DFT results

MoVLiO<sub>6</sub>(201) (Cm)
functional: r2SCAN meta-GGA
surface formation energy: 0.3 J m-2

CaF2-type cobalt disilicide(111), spin polarization neglected
functional: r2SCAN meta-GGA
E<sub>vac</sub> − E<sub>F</sub>: 5.2 eV
experiment: CoSi2 (Fm-3m): work function = 4.4 eV

RhTcHf<sub>2</sub> (P4/mmm)
functional: r2SCAN meta-GGA
calculated energy gap: 0.0 eV

GaBaGe(10-14) (P6<sub>3</sub>/mmc)
functional: RPBE
N adsorption energy (RPBE): 0.24 eV

UHfZr2N4 (R3m)
functional: r2SCAN meta-GGA
cell volume per atom: 13 Å^3/atom

Zr9C4O2 (C2/m)
functional: r2SCAN meta-GGA
cell volume per atom: 15 Å^3/atom

SnVRh<sub>2</sub> (I4/mmm)
functional: r2SCAN meta-GGA
minimum anti-site pair energy: 1.27 eV

Tm2AlTe (Cmcm), neutral Al vacancy, Al-rich
functional: r2SCAN meta-GGA
formation energy: 2.5 eV

Cu<sub>7</sub>Ni<sub>3</sub> (R-3m)
functional: r2SCAN meta-GGA
cell volume per atom: 11 Å^3/atom

wolframite-type indium tantalate
functional: r²SCAN (on a learned potential's structures, which DFT didn't relax again where its forces were small, with any size correction from that potential's own relaxations)
activation barrier for oxygen vacancy migration in three dimensions: 1.66 eV

KPN2(100) surface (I-42d)
functional: r²SCAN+rVV10
surface formation energy: 1.5 J m-2

Rh<sub>7</sub>W (Cmmm)
functional: r2SCAN meta-GGA
average surface energy γ<sub>avg</sub> of the Wulff particle: 2.53 J m-2
flatness of the minimum-surface-energy crystal shape: 1.01
Wulff shape elongation: 1.11
particle sphericity from the Wulff construction: 0.95
5 nm particle formation energy: 0.112 eV/atom

Ga<sub>2</sub>MgAc (Pnma)
functional: DFT (PBEsol)
magnetic moment per atom: 0.0 μB/atom

Fe<sub>9</sub>Nb<sub>2</sub>Tm (R-3m)
functional: r2SCAN meta-GGA
remark: 4f moments left out
magnetic moment per atom: 1.5 μB/atom

VBiSb<sub>14</sub>Te<sub>24</sub> (Cm)
functional: r²SCAN+rVV10
E<sub>form</sub>: -0.2 eV/atom

Hf<sub>4</sub>CO (P2<sub>1</sub>/c), C interstitial (C<sub>i</sub>)
functional: r2SCAN meta-GGA
single-atom carbon binding energy in the host: 1.54 eV
volume change on inserting one C atom: 2.6 Å3
Δμ<sub>tot</sub> of the cell upon incorporation of a single C atom: 0.00 Bohr magnetons

GaMn<sub>6</sub>V<sub>5</sub> (Immm), spin polarization neglected
functional: r2SCAN meta-GGA
G: 116 GPa
E-modulus: 301 GPa

Nd<sub>8</sub>P<sub>4</sub>S<sub>3</sub> (C2/m)
functional: r²SCAN+rVV10
remark: 4f levels left out
calculated energy gap: 0.0 eV

rock-salt scandium monohydride
functional: r2SCAN meta-GGA
maximum local magnetic moment: 0.08 Bohr magnetons
magnetization: 0.11 T
absolute DOS spin polarization at E<sub>F</sub>: 17 %

Cd<sub>2</sub>Sc (Cmcm)
functional: r2SCAN meta-GGA
ρ: 6.95 g/cm^3
energy above the convex hull of competing phases: 67 meV/atom
cohesive energy: 2.27 eV/atom
density of states at the Fermi level: 0.40 per eV per atom

AlGaAsP (I2<sub>1</sub>2<sub>1</sub>2<sub>1</sub>)
functional: DD-RSH-CAM with spin-orbit coupling
calculated energy gap: 2.2 eV

LaLiAs(10-10) (P-6m2)
functional: r2SCAN meta-GGA
adsorption energy of intact CH<sub>4</sub> (r²SCAN): -0.12 eV

Sc2Te3 (P3m1)
functional: r²SCAN+rVV10
cell volume per atom: 34 Å^3/atom
experiment: Sc2Te3 (Fddd): volume = 29.41 Å³/atom (298 K, diffraction)

C15 Pd<sub>2</sub>Sr, neutral Pd-site vacancy (V<sub>Pd</sub>), under palladium-rich conditions
functional: r2SCAN meta-GGA
formation energy: 1.8 eV